Computed values

ScGaO3 (R-3, no. 148), lattice parameters set to GaAlO3 values
functional: GGA-PBEsol
calculated lowest direct bandgap: 4.899 eV

ordered Sn0.5Si0.5O2 (Cmmm, no. 65), +2.4% isotropic strain within the (001) plane
functional: GW (G0W0@PBE)
calculated lowest direct bandgap: 3.748 eV

InLiPt2 (P4/mmm, no. 123)
functional: GGA-PBEsol
remark: without LO-TO splitting
maximum zone-center phonon frequency (no LO-TO splitting): 384 cm-1

CrNdNa2Sb2 (C2/m, no. 12)
functional: GGA-PBE
formation energy from the elements: -0.30 eV per atom

cubic calcium titanium oxide, under 4 GPa
functional: LDA
calculated lowest direct bandgap: 2.279 eV
measured: CaTiO3 (orthorhombic perovskite, Pnma) at ambient pressure: smallest direct gap 3.5 eV (Gamma-Gamma, approximate)

TaTiGeSi3 (C2, no. 5), under 3 GPa
functional: GGA-PBEsol
cell volume per atom: 14.2 A^3/atom

cubic LaAlO3 (Pm-3m)
functional: MACE-MPA-0 (machine-learned potential)
cell volume per atom: 11.1 A^3/atom
measured: volume 11.08 Å³/atom (diffraction)

cubic rubidium zinc fluoride, strained +2.25% in shear between [110] and [001]
functional: GGA-PBE
strain energy E_s: 0.866 meV atom⁻¹
shear stress σ_s: 0.832 GPa

IrCo (R-3m), +2.4% uniaxial strain along [0001]
functional: GGA-PBEsol
calculated bandgap: 0.00 eV

Ga3InSe3S (P3m1, no. 156)
functional: PBE+D3(BJ)
effective mass of electrons: 0.12 mₑ

K2TaBiO6 (P4/mmm)
functional: GGA-PBEsol
cell volume per atom: 13.6 A^3/atom

WTaGe (P3m1, no. 156)
functional: GGA-PBEsol
DOS within ~0.2 eV of E_F: 0.582 states/eV per atom
average Fermi velocity: 4.453 10⁵ m/s

CdSrO2 (R-3m, no. 166), lattice parameters set to SrCaO2 values
functional: SevenNet-l3i5 (machine-learned potential)
C44: 24.54 GPa
Poisson's ratio (Hill): 0.359
longitudinal acoustic velocity (polycrystalline average): 4.437 km s⁻¹
shear sound speed (polycrystalline): 2.083 km s⁻¹
θ_D from elastic constants: 277.7 K

Al2Ga2SbAs3 (Cm, no. 8), +0.75% isotropic strain within the (010) plane
functional: GFN1-xTB (tight binding)
cell volume per atom: 24.1 A^3/atom

GeBi2Te4 (R-3m, no. 166), -3% isotropic strain within the (0001) plane
functional: GFN1-xTB (tight binding)
cell volume per atom: 27.7 A^3/atom
measured: unstrained GeBi2Te4 (R-3m): volume 29.61 Å³/atom (diffraction)

rutile molybdenum dioxide (P4_2/mnm, no. 136)
functional: GGA-PBE
cell volume per atom: 11.6 A^3/atom
measured: volume 11.02 Å³/atom (diffraction)

ordered WS1.25Se0.75 (Cm, no. 8), Cm ordering, 35% unlike pairs
functional: r²SCAN+D3(BJ)
mass per unit volume: 8.285 g/cm^3
mean nearest-neighbour (NN) spacing: 2.436 Å
a-axis length: 25.96 Å
unit cell dimension b: 3.216 Å
unit-cell edge length c: 5.568 Å
lattice angle β of the conventional cell: 102.4 °

GeSi3O8 (C2/m)
functional: PET-MAD-S 1.6 (machine-learned potential)
cell volume per atom: 8.2 A^3/atom

Cu4ZrLu2Ca (R-3m, no. 166), uniaxially strained by -0.75% along [0001]
functional: GGA-PBE
DOS within ~0.2 eV of E_F: 0.772 states/eV per atom
strain energy E_s: 0.371 meV atom⁻¹
applied uniaxial stress (σ > 0 for tension): -0.583 GPa

TaScSbP (P-6m2, no. 187), [0001] axis strained by +2.4%, remaining dimensions unchanged
functional: GGA-PBEsol
mean nearest-neighbour (NN) spacing: 2.625 Å
min. Sc–1NN distance: 2.599 Å
longest Sc–neighbour distance in the first coordination sphere: 2.603 Å

1T-titanium diselenide, +1.6% isotropic strain within the (0001) plane
functional: LDA
cell volume per atom: 20.8 A^3/atom
measured: unstrained TiSe2 (P-3m1): volume 21.80 Å³/atom (diffraction)

gray antimony (Sb)
functional: LDA
remark: doubtful
DOS within ~0.4 eV of E_F: 0.152 states/eV per atom

Sn2Co3Pd3 (R-3m, no. 166)
functional: GGA-PBEsol
magnetic moment per atom: 0.55 Bohr magnetons per atom

Sn2In3CuAg2 (Pm, no. 6)
functional: PET-OMAD-S (machine-learned potential)
incompressibility: 60 GPa

rocksalt indium monotelluride, uniaxially strained by -1% along [001]
functional: PW91
DOS within ~0.2 eV of E_F: 0.504 states/eV per atom
average Fermi velocity: 9.164 10⁵ m/s

Ga2O3 (Pbcn), +2.4% biaxial strain in the (001) plane, other dimensions held
functional: GGA-PBEsol
calculated bandgap: 1.87 eV
measured: unstrained Ga2O3 (C2/m): band gap 4.9 eV (bulk)

Ta2O5 (tantala) (Cmmm, no. 65), [010] axis strained by +2%, remaining dimensions unchanged
functional: GGA-PBE
strain energy E_s: 6.108 meV atom⁻¹
applied uniaxial stress (σ > 0 for tension): 6.764 GPa

TlCl (thallium(I) chloride) (Fm-3m, no. 225)
functional: PET-MAD-S 1.6 (machine-learned potential)
isotropic shear modulus μ (Hill approximation): 5.72 GPa
polycrystalline Young's modulus (Hill): 15.72 GPa
C11: 45.28 GPa
C12: 8.58 GPa
C44: 1.90 GPa
measured: TlCl (Pm-3m): shear modulus 9.2 GPa, Young's modulus 25 GPa

AlScAg2O4 (P-3m1, no. 164)
functional: GGA-PBE
static relative permittivity: 12.1

wurtzite beryllium telluride, uniaxially strained by +1.5% along [11-20]
functional: SCAN
cell volume per atom: 22.7 A^3/atom

NiMn2SnO6 (R3), +1.5% biaxial strain in the (0001) plane
functional: MS2
calculated bandgap: 0.15 eV

Ni3S4 (Fd-3m), -1.5% uniaxial strain along [111]
functional: GGA-PBEsol
cell volume per atom: 14.3 A^3/atom
measured: unstrained Ni3S4 (Fd-3m): volume 16.05 Å³/atom (diffraction)